First-principles data

Ca2MoO6Zn [R3]
functional: DFT (r2SCAN)
first-neighbor distance r(Mo–O): 1.87 Å
first-neighbor distance r(Zn–O): 2.01 Å
first-neighbor distance r(Ca–O): 2.30 Å

C6H11N3O6 [P-1]
functional: r2SCAN+rVV10
V/N: 8.7 Å^3/atom
expt.: volume 9.32 Å³/atom (173 K, diffraction)

Li4MnO7Si2 [Cc]
functional: r2SCAN+U
hole effective mass along [100]: 7.0 m_0
hole effective mass along [010]: 9.7 m_0
hole effective mass perpendicular to the ab plane: 29 m_0

CuGa2Zr2 [P4/mbm]
functional: DFT (r2SCAN)
per-atom electron population of the occupied Ga(4p) states: 2.5
centroid of the occupied Ga 4p PDOS (EF = 0): -2.84 eV

Ag3Al4Ca2Mg [P-4m2]
functional: DFT (r2SCAN)
unscreened free-electron (Drude) plasma energy: 6.17 eV
minimum unscreened plasma energy over polarizations: 5.55 eV
position of the lowest plasmon resonance: 11.97 eV
−ε1/ε2 at 633 nm: 1.1
percentage of solar radiation absorbed by an opaque slab: 28 %
luminous transmittance T_lum for a 10 nm thin film: 44 %

AuRh2Te3Y6 [C2/m]
functional: r2SCAN+rVV10
intraband plasma frequency: 2.78 eV
Fermi-surface rms average of vF: 4.05 ×10⁵ m/s
product of electrical resistivity ρ and carrier mean free path λ: 28.7 ×10⁻¹⁶ Ω m²
minimum plasma energy ħω_p: 2.51 eV
largest principal plasma frequency: 3.14 eV
resistivity × MFP along the best axis: 24.3 ×10⁻¹⁶ Ω m²

LaGaPoO6 [P-31c]
functional: r2SCAN + SOC
VB spin splitting: 0.00 meV
spin-splitting coefficient αVB: 0.00 eV Å
spin splitting of the conduction band: 0.00 meV
k-linear conduction-band spin-splitting coefficient: 0.00 eV Å

InLa2Pd3Zn4 [P-4m2]
functional: DFT (r2SCAN)
mean Bader charge on lanthanum atoms: 1.56 e
mean Bader charge on palladium atoms: -0.99 e
mean Bader charge on zinc atoms: -0.04 e
mean Bader charge on indium atoms: 0.01 e

Li6Nb2O11Sr3 [Pmma]
functional: DFT (r2SCAN)
band gap pressure coefficient: 5.4 meV/GPa
calculated band gap volume deformation potential: -0.55 eV
calculated volume deformation potential of the minimum direct band gap: -1.24 eV
modulus of hydrostatic compression: 102 GPa

Na2NiGaF7 [Imma]
functional: r2SCAN+U
per-atom electron population of the occupied F(2p) states: 5.7
VBM-referenced center of mass of the occupied F 2p partial DOS: -3.20 eV

Tl2CeNp2S6 [C2/m]
functional: r2SCAN+rVV10
hole effective mass along [100]: 2.9 m_0
hole effective mass along [010]: 6.4 m_0
hole effective mass perpendicular to the ab plane: 12 m_0

Ba2CdS5Th [Cmc2_1]
functional: r2SCAN+rVV10
per-atom electron population of the occupied Ba(5p) states: 6.0
VBM-referenced center of mass of the occupied Ba 5p partial DOS: -11.70 eV
per-atom electron population of the occupied Cd(4d) states: 10
VBM-referenced center of mass of the occupied Cd 4d partial DOS: -7.38 eV
per-atom electron population of the occupied Th(6d) states: 2.3
per-atom electron population of the occupied Th(5f) states: 0.7

CaIr2Al9 [P6/mmm]
functional: DFT (r2SCAN)
unscreened free-electron (Drude) plasma energy: 3.55 eV
minimum unscreened plasma energy over polarizations: 3.31 eV
position of the lowest plasmon resonance: 16.21 eV
percentage of solar radiation absorbed by an opaque slab: 46 %
luminous transmittance T_lum for a 10 nm thin film: 12 %
energy width ΔE of the hyperbolic window: 0.00 eV

AgO4SrV [P2_1/m]
functional: DFT (r2SCAN)
first-neighbor distance r(V–O): 1.70 Å
first-neighbor distance r(Ag–O): 2.41 Å
first-neighbor distance r(Sr–O): 2.45 Å

Au2BiLa [P6_3/mmc]
functional: r2SCAN+rVV10
calculated electronic band gap Eg with SOC included: 0.00 eV

Ca2AgZnF8 [P-1]
functional: DFT (r2SCAN)
VB effective density of states at 300 K: 8.6e+20 per cm³
valence-band separation Ev1 − Ev2 within the VBM spin channel: 0.50 eV
energy distance to the opposite-spin VBM: 0.24 eV

MnPd4Ti [C2/m]
functional: DFT (r2SCAN)
Fermi-level DOS projected onto Ti 3d orbitals (per eV per Ti atom): 0.94
Fermi-level DOS projected onto Mn 3d orbitals (per eV per Mn atom): 0.28
Fermi-level DOS projected onto Pd 4d orbitals (per eV per Pd atom): 0.19

MgAg6In2 [P42/mnm]
functional: DFT (r2SCAN)
C_abs/V of a small sphere in water (400–700 nm): 16 μm²/μm³
C_abs/V of a small sphere in water (700–1350 nm): 2.8 μm²/μm³

Ba3Zn4 [Cmcm]
functional: DFT (r2SCAN)
mean Bader charge on barium atoms: 1.01 e
mean Bader charge on zinc atoms: -0.76 e

Rb3Tl4Cl8 [C2/m]
functional: r2SCAN+rVV10
average Bader volume per Rb atom: 27.8 Å³
average Bader volume per Tl atom: 30.9 Å³
average Bader volume per Cl atom: 34.7 Å³

antiperovskite CMgNi3
functional: DFT (r2SCAN)
unscreened free-electron (Drude) plasma energy: 3.43 eV
position of the lowest plasmon resonance: 16.39 eV
−ε1/ε2 at 633 nm: 0.01
percentage of solar radiation absorbed by an opaque slab: 46 %
luminous transmittance T_lum for a 10 nm thin film: 35 %
⟨ε2^inter⟩ (800–2500 nm): 33
expt.: plasma energy 2.11 eV (polycrystal, 300 K, Drude-Lorentz fit to infrared conductivity)

MgNiO7P2 [P-1]
functional: r2SCAN+U
G-modulus: 43.8 GPa
elastic modulus (E): 107 GPa
Poisson's ratio (μ): 0.23
volumetric mass density: 3.55 g/cm3
modulus of hydrostatic compression: 38.4 GPa
universal elastic anisotropy index: 6.1

BiSb2Sc6Te3 [C2/m]
functional: r2SCAN+rVV10
V/N: 25.5 Å^3/atom

CuPdSr2 [P2_1/m]
functional: DFT (r2SCAN)
bulk elastic modulus: 35 GPa

Au6BaCa5 [P2/m]
functional: DFT (r2SCAN)
unscreened free-electron (Drude) plasma energy: 5.01 eV
minimum unscreened plasma energy over polarizations: 4.95 eV
position of the lowest plasmon resonance: 10.49 eV
−ε1/ε2 at 633 nm: 0.94
percentage of solar radiation absorbed by an opaque slab: 35 %
luminous transmittance T_lum for a 10 nm thin film: 61 %

NaScSn2F8 [P-1]
functional: r2SCAN+rVV10
mean Bader charge on sodium atoms: 0.89 e
mean Bader charge on scandium atoms: 2.26 e
mean Bader charge on tin atoms: 1.61 e
mean Bader charge on fluorine atoms: -0.80 e

CaMgO7Si2Sr [P2_1]
functional: DFT (r2SCAN)
single-crystal elastic constant C46: 1.9 GPa

HP-KB3O5 [C2/c]
functional: DFT (r2SCAN)
single-crystal elastic constant C11: 133 GPa
single-crystal elastic constant C12: 44.3 GPa
single-crystal elastic constant C13: 46.2 GPa
single-crystal elastic constant C22: 199 GPa
single-crystal elastic constant C23: 26.0 GPa
single-crystal elastic constant C33: 138 GPa

Mg2Ti [P-3m1]
functional: DFT (r2SCAN)
single-crystal elastic constant C11: 104 GPa
single-crystal elastic constant C12: 65.9 GPa
single-crystal elastic constant C13: 12.3 GPa
single-crystal elastic constant C33: 130 GPa
single-crystal elastic constant C44: 33.0 GPa
single-crystal elastic constant C14: 7.1 GPa

ErPS [Pnma]
functional: DFT (r2SCAN)
electron effective mass me* along the a direction: 0.12 m_0
conduction-band effective mass along b: 0.47 m_0
electron m* (∥ c): 22 m_0

Bi2FeGaO6 [Cm]
functional: r2SCAN+U
electric field gradient Vzz at Bi: -36.8 ×10²¹ V/m²
Bi-site field-gradient asymmetry parameter: 0.38
absolute value of eQV_zz/h at the bismuth nucleus: 376 MHz
highest NQR transition frequency for Bi: 61.9 MHz
electric field gradient Vzz at Fe: -3.09 ×10²¹ V/m²
Fe-site field-gradient asymmetry parameter: 0.01

YAg2F6 [C2/m]
functional: DFT (r2SCAN)
remark: elastically unstable
single-crystal elastic constant C44: 13.3 GPa
single-crystal elastic constant C55: 34.6 GPa
single-crystal elastic constant C66: -1.6 GPa
single-crystal elastic constant C15: 7.1 GPa
single-crystal elastic constant C25: 9.7 GPa
single-crystal elastic constant C35: 2.0 GPa